Simulation summary

SevenNet-0 (machine-learned potential) gives AuCo$_{2}$ (I4/mmm, No. 139) (remark: without LO-TO splitting) a highest phonon wavenumber at q = 0 (without LO–TO splitting) of 249 cm^-1.
MACE-MPA-0+D3(BJ) (machine-learned potential) gives Zn$_{2}$SnMgO$_{4}$ (P$\bar{4}$2m, No. 111) (at 12 GPa) (remark: without LO-TO splitting) a highest phonon wavenumber at q = 0 (without LO–TO splitting) of 543 cm^-1.
In experiments on InN (F-43m), the highest zone-centre phonon is 457 cm⁻¹ (film, Raman scattering). PBEsol predicts that wurtzite InN (P63mc) (remark: without LO-TO splitting) has a highest phonon wavenumber at q = 0 (without LO–TO splitting) of 565 cm^-1.
Measurements on unstrained GaN (P63mc) find a highest zone-centre phonon of 692 cm⁻¹ (300 K, inelastic x-ray scattering). PBEsol gives wurtzite GaN (P6$_{3}$mc, No. 186) (+0.8% equibiaxial strain in (11$\bar{2}$0)) (remark: without LO-TO splitting) a highest phonon wavenumber at q = 0 (without LO–TO splitting) of 666 cm^-1.
In the lab, ZnO (P63mc) shows a highest zone-centre phonon of 551.7 cm⁻¹ (single crystal, 10 K, inelastic neutron scattering). LDA gives ZnO (P4/nmm, No. 129) (remark: doubtful: it relaxed to a cell whose proportions differ from the given one's by over 8%; without LO-TO splitting) a highest phonon wavenumber at q = 0 (without LO–TO splitting) of 578 cm^-1.
MACE-MPA-0 (machine-learned potential) predicts that Si$_{2}$TeO$_{3}$ (C2, No. 5) (remark: without LO-TO splitting) has a highest phonon wavenumber at q = 0 (without LO–TO splitting) of 939 cm^-1.
PET-MAD-S 1.6+D3(BJ) (machine-learned potential) predicts that TaInS$_{2}$Se$_{2}$ (Pm, No. 6) (remark: without LO-TO splitting) has a highest phonon wavenumber at q = 0 (without LO–TO splitting) of 334 cm^-1.
In experiments on MoSSe (P3m1), the highest zone-centre phonon is 442 cm⁻¹ (film, 1 layer, 10 K, Raman). GFN1-xTB (tight binding) predicts that MoSSe (P$\bar{3}$m1, No. 164) (-3% equibiaxial strain in (0001)) (remark: doubtful: it relaxed to a cell whose proportions differ from the given one's by over 8%; without LO-TO splitting) has a highest phonon wavenumber at q = 0 (without LO–TO splitting) of 382 cm^-1.
PET-MAD-S 1.6 (machine-learned potential) gives NbVC$_{2}$ (P4/mmm, No. 123) (remark: without LO-TO splitting) a highest phonon wavenumber at q = 0 (without LO–TO splitting) of 620 cm^-1.
When C (diamond, Fd-3m) at ambient pressure is measured, the highest zone-centre phonon is 1332 cm⁻¹ (single crystal, T2g, Raman). PBE gives diamond (C) (at 6 GPa) (remark: without LO-TO splitting) a highest phonon wavenumber at q = 0 (without LO–TO splitting) of 1308 cm^-1.
PET-MAD-S 1.6 (machine-learned potential) predicts that TiWO$_{4}$ (Cmmm, No. 65) (remark: without LO-TO splitting) has a highest phonon wavenumber at q = 0 (without LO–TO splitting) of 694 cm^-1.
Experiment gives unstrained Gd2O3 (Ia-3) a highest zone-centre phonon of 569 cm⁻¹ (powder, Raman). r2SCAN gives hexagonal Gd$_{2}$O$_{3}$ ([1$\bar{1}$00] axis strained uniaxially by -1.5%) (remark: without LO-TO splitting) a highest phonon wavenumber at q = 0 (without LO–TO splitting) of 481 cm^-1.
SevenNet-l3i5+D3(BJ) (machine-learned potential) predicts that Ga4TeSeS2 (P3m1) (remark: without LO-TO splitting) has a highest phonon wavenumber at q = 0 (without LO–TO splitting) of 296 cm^-1.
GFN1-xTB (tight binding) predicts that Al$_{3}$P$_{2}$As (Cc, No. 9) (remark: without LO-TO splitting) has a highest phonon wavenumber at q = 0 (without LO–TO splitting) of 402 cm^-1.
PBEsol predicts that MgGeNP (P3m1, No. 156) ([11$\bar{2}$0] axis strained by +2%, remaining dimensions unchanged) (remark: without LO-TO splitting) has a highest phonon wavenumber at q = 0 (without LO–TO splitting) of 698 cm^-1.
MACE-MPA-0 (machine-learned potential) predicts that AlNbO4 (P-4m2) (remark: without LO-TO splitting) has a highest phonon wavenumber at q = 0 (without LO–TO splitting) of 690 cm^-1.